* B6 Co6 Eu1 Fe6 (R-3m): PBE+U lattice parameter along the a axis 9.514 Å, c 7.485 Å
* Ge1 O8 Si3 (C2/m), +2% biaxial strain in the (100) plane: DFT (PBEsol) lattice parameter along the a axis 8.333 Å, b-axis length 5.583 Å, c 4.341 Å, theoretical density 4.685 g/cc, avg. NN distance r<sub>NN</sub> 1.800 Å, shortest O–neighbor distance in the first coordination shell 1.782 Å
* Al1 Ga1 N2 O8 (C2): DFT (PBE) lattice parameter along the a axis 6.230 Å, b-axis length 6.450 Å, c 6.610 Å, theoretical density 3.160 g/cc, avg. NN distance r<sub>NN</sub> 1.456 Å, conventional unit-cell parameter β 90.56 degrees
* Ag1 Cl2 I2 Sb1 (P3m1): PBE+D3(BJ) lattice parameter along the a axis 4.301 Å, c 10.80 Å, theoretical density 5.319 g/cc, avg. NN distance r<sub>NN</sub> 2.874 Å
* Nb1 S3 Te1 W1 (Pmm2), +2.4% uniaxial strain along [001]: PBE+D3(BJ) lattice parameter along the a axis 3.290 Å, b-axis length 12.47 Å, c 5.805 Å, theoretical density 6.979 g/cc, avg. NN distance r<sub>NN</sub> 2.475 Å, shortest Te–neighbor distance in the first coordination shell 2.720 Å
* Mg2Zn3O5 (Imm2), +0.5% biaxial strain in the (010) plane: DFT (PBEsol) lattice parameter along the a axis 3.249 Å, b-axis length 16.01 Å, c 4.583 Å, theoretical density 4.523 g/cc, avg. NN distance r<sub>NN</sub> 1.974 Å, shortest Zn–neighbor distance in the first coordination shell 1.972 Å
* Ru3Co2Ga5 (R-3m), +1.5% biaxial strain in the (0001) plane: DFT (PBE) lattice parameter along the a axis 4.262 Å, c 25.58 Å, theoretical density 9.528 g/cc, avg. NN distance r<sub>NN</sub> 2.504 Å, shortest Co–neighbor distance in the first coordination shell 2.458 Å, maximum first-shell Co–neighbour separation r<sub>max</sub> 2.975 Å
* Cu6Ir3Pt (P-6m2): DFT (PBEsol) lattice parameter along the a axis 2.648 Å, c 21.18 Å, theoretical density 14.89 g/cc, avg. NN distance r<sub>NN</sub> 2.560 Å, shortest Cu–neighbor distance in the first coordination shell 2.511 Å, maximum first-shell Cu–neighbour separation r<sub>max</sub> 2.648 Å
* cubic AlN (F-43m), +2.25% biaxial strain in the (111) plane: DFT (PBEsol) lattice parameter along the a axis 4.432 Å, theoretical density 3.130 g/cc, avg. NN distance r<sub>NN</sub> 1.901 Å, shortest N–neighbor distance in the first coordination shell 1.901 Å, maximum first-shell N–neighbour separation r<sub>max</sub> 1.925 Å, relative change in the (111) interplanar spacing -0.812 % [experiment: unstrained AlN (P63mc): density 3.255 g/cm³ (ceramic, 98-99.8% purity); unstrained AlN (zincblende, F-43m): a = 4.38 Å (298 K)]
* O8 Si3 Sn1 (P2/m), -0.8% biaxial strain in the (001) plane: DFT (PBEsol) lattice parameter along the a axis 4.275 Å, b-axis length 2.794 Å, c 8.846 Å, theoretical density 5.201 g/cc, avg. NN distance r<sub>NN</sub> 1.811 Å, shortest Si–neighbor distance in the first coordination shell 1.788 Å
* Cd2 S3 Se1 Zn2 (R3m), +3% uniaxial strain along [0001]: DFT (r2SCAN) lattice parameter along the a axis 3.969 Å, c 82.48 Å, theoretical density 4.698 g/cc, avg. NN distance r<sub>NN</sub> 2.448 Å, shortest Cd–neighbor distance in the first coordination shell 2.526 Å, maximum first-shell Cd–neighbour separation r<sub>max</sub> 2.652 Å
* Hf2Zr2NbN5 (R3m): DFT (PBE) lattice parameter along the a axis 3.217 Å, c 39.19 Å, theoretical density 9.959 g/cc, avg. NN distance r<sub>NN</sub> 2.255 Å, shortest N–neighbor distance in the first coordination shell 2.226 Å, maximum first-shell N–neighbour separation r<sub>max</sub> 2.309 Å
* Ge4 Si1 Sn1 (P3m1), -1.5% biaxial strain in the (11-20) plane: DFT (PBE) lattice parameter along the a axis 4.108 Å, c 10.01 Å, theoretical density 4.905 g/cc, avg. NN distance r<sub>NN</sub> 2.470 Å, shortest Ge–neighbor distance in the first coordination shell 2.393 Å, maximum first-shell Ge–neighbour separation r<sub>max</sub> 2.648 Å
* Fe2 In4 Sc5 (Pbam): DFT (PBE) lattice parameter along the a axis 7.509 Å, b-axis length 17.39 Å, c 3.412 Å
* KLaPt2Sb2 (Pmm2), -0.5% biaxial strain in the (001) plane: DFT (PBE) lattice parameter along the a axis 4.472 Å, b-axis length 4.568 Å, c 7.910 Å, theoretical density 8.341 g/cc, avg. NN distance r<sub>NN</sub> 2.881 Å, shortest K–neighbor distance in the first coordination shell 3.458 Å
* Al2 N1 P1 (P3m1): DFT (PBE) lattice parameter along the a axis 3.485 Å, c 5.797 Å, theoretical density 2.694 g/cc, avg. NN distance r<sub>NN</sub> 2.037 Å
* Al1 C2 Si1 Zr4 (Pm), at 20 GPa: DFT (PBEsol) lattice parameter along the a axis 4.920 Å, b-axis length 3.188 Å, c 7.418 Å, theoretical density 6.415 g/cc, avg. NN distance r<sub>NN</sub> 2.255 Å, average distance from the Zr site to its first coordination shell 2.291 Å
* LaScAl2O6 (R32), at 7.5 GPa: DFT (PBEsol) lattice parameter along the a axis 5.192 Å, c 12.66 Å, theoretical density 5.628 g/cc, avg. NN distance r<sub>NN</sub> 1.937 Å, avg. NN distance at the Sc site (12 neighbors) 2.599 Å
* Al4 Mg1 O8 Zn1 (F-43m): DFT (PBEsol) lattice parameter along the a axis 8.103 Å, theoretical density 4.065 g/cc, avg. NN distance r<sub>NN</sub> 1.923 Å
* La2 Pb1 Pd2 (P4/mbm): DFT (PBEsol) lattice parameter along the a axis 7.955 Å, c 3.844 Å, theoretical density 9.528 g/cc, avg. NN distance r<sub>NN</sub> 2.925 Å [experiment: a = 7.951, c = 3.934 Å (diffraction)]
* marcasite FeS2 (Pnnm), +0.8% uniaxial strain along [001]: DFT-LDA lattice parameter along the a axis 4.334 Å, b-axis length 5.306 Å, c 3.353 Å, theoretical density 5.166 g/cc, avg. NN distance r<sub>NN</sub> 2.180 Å, shortest Fe–neighbor distance in the first coordination shell 2.180 Å [experiment: FeS2 (Pnnm): a = 4.445, b = 5.425, c = 3.386 Å (diffraction, on the paper's own axes); unstrained FeS2 (marcasite, Pnnm): density 4.9 g/cm³ (specific gravity)]
* LiNbO2 (P63/mmc), +3% biaxial strain in the (0001) plane: DFT (PBEsol) lattice parameter along the a axis 2.978 Å, c 10.29 Å, theoretical density 5.541 g/cc, avg. NN distance r<sub>NN</sub> 2.145 Å, shortest Li–neighbor distance in the first coordination shell 2.144 Å, maximum first-shell Li–neighbour separation r<sub>max</sub> 2.144 Å [experiment: unstrained LiNbO2 (P63/mmc): a = 2.921, c = 10.459 Å (diffraction)]
* cubic perovskite BaMoO<sub>3</sub> (Pm-3m): DFT (PBEsol) lattice parameter along the a axis 4.011 Å, theoretical density 7.236 g/cc, avg. NN distance r<sub>NN</sub> 2.172 Å [experiment: a = 4.04 Å (cubic perovskite), density 7.079 g/cm³ (perovskite type, X-ray cell volume)]
* NaAlSi (P4/nmm), +1.5% biaxial strain in the (001) plane: DFT (PBEsol) lattice parameter along the a axis 4.164 Å, c 7.231 Å, theoretical density 2.068 g/cc, avg. NN distance r<sub>NN</sub> 2.747 Å, shortest Na–neighbor distance in the first coordination shell 3.097 Å, maximum first-shell Na–neighbour separation r<sub>max</sub> 3.549 Å [experiment: unstrained NaAlSi (P4/nmm): a = 4.119, c = 7.362 Å (polycrystal)]
* As1 Nb2 P3 Ta2 (C2), +1% uniaxial strain along [100]: DFT (r2SCAN) lattice parameter along the a axis 4.801 Å, b-axis length 11.45 Å, c 4.753 Å, theoretical density 9.098 g/cc, avg. NN distance r<sub>NN</sub> 2.540 Å, shortest P–neighbor distance in the first coordination shell 2.527 Å
* Cd2 Co9 Er1 (R-3m): DFT (PBE) lattice parameter along the a axis 4.913 Å, c 23.64 Å
* Hg1 Te2 Zn1 (P-4m2): DFT (PBE) lattice parameter along the a axis 4.524 Å, c 6.455 Å, theoretical density 6.550 g/cc, avg. NN distance r<sub>NN</sub> 2.741 Å, shortest Hg–neighbor distance in the first coordination shell 2.862 Å, maximum first-shell Hg–neighbour separation r<sub>max</sub> 2.862 Å
* Mn<sub>2</sub>AlB<sub>2</sub> MAB phase, +0.5% uniaxial strain along [100]: DFT (PBE) lattice parameter along the a axis 2.907 Å, b-axis length 11.04 Å, c 2.828 Å, theoretical density 5.796 g/cc, avg. NN distance r<sub>NN</sub> 2.009 Å, shortest Al–neighbor distance in the first coordination shell 2.277 Å [experiment: Mn2AlB2 (Cmmm): a = 2.922, b = 11.072, c = 2.897 Å (powder XRD, on the paper's own axes)]
* Ag4SeTe (Pc), at 1.5 GPa: DFT (r2SCAN) lattice parameter along the a axis 7.806 Å, b-axis length 4.382 Å, c 8.891 Å, theoretical density 8.301 g/cc, avg. NN distance r<sub>NN</sub> 2.752 Å, shortest Te–neighbor distance in the first coordination shell 2.765 Å
* As2 Ba1 Ga2 (P2<sub>1</sub>/c), -4.5% biaxial strain in the (010) plane: DFT (PBEsol) lattice parameter along the a axis 7.114 Å, b-axis length 10.26 Å, c 7.294 Å, theoretical density 5.900 g/cc, avg. NN distance r<sub>NN</sub> 2.608 Å, shortest As–neighbor distance in the first coordination shell 2.460 Å [experiment: As2 Ba1 Ga2 (P21/c): a = 7.495 Å (single crystal, single-crystal X-ray diffraction, on the paper's own axes); unstrained As2 Ba1 Ga2 (phase not stated): density 5.53 g/cm³ (200 K, calculated from X-ray cell)]
* Au3 Ni5 (I4/mmm): DFT (PBE) lattice parameter along the a axis 5.470 Å, c 7.272 Å, theoretical density 13.50 g/cc, avg. NN distance r<sub>NN</sub> 2.654 Å, shortest Ni–neighbor distance in the first coordination shell 2.654 Å, maximum first-shell Ni–neighbour separation r<sub>max</sub> 2.735 Å
* La1 Pd1 Ru1 Sn2 (I-4m2): DFT (PBE) lattice parameter along the a axis 4.459 Å, c 11.47 Å, theoretical density 8.499 g/cc, avg. NN distance r<sub>NN</sub> 2.806 Å, shortest La–neighbor distance in the first coordination shell 3.474 Å, maximum first-shell La–neighbour separation r<sub>max</sub> 3.633 Å